DFT results

r²SCAN+D3(BJ)-ATM gives PtS2 (P-3m1) (-1.6% biaxial strain in the (0001) plane) (remark: doubtful: it relaxed to a cell whose proportions differ from the given one's by over 8%; without LO-TO splitting) a highest optical phonon frequency at Γ of 351 cm-1. In experiments on PtS2 (P-3m1), the highest zone-centre phonon is 343 cm⁻¹ (film, Raman).
PBEsol predicts that ScNiAs (scandium nickel arsenide) (F-43m, no. 216) (remark: without LO-TO splitting) has a highest optical phonon frequency at Γ of 271 cm-1.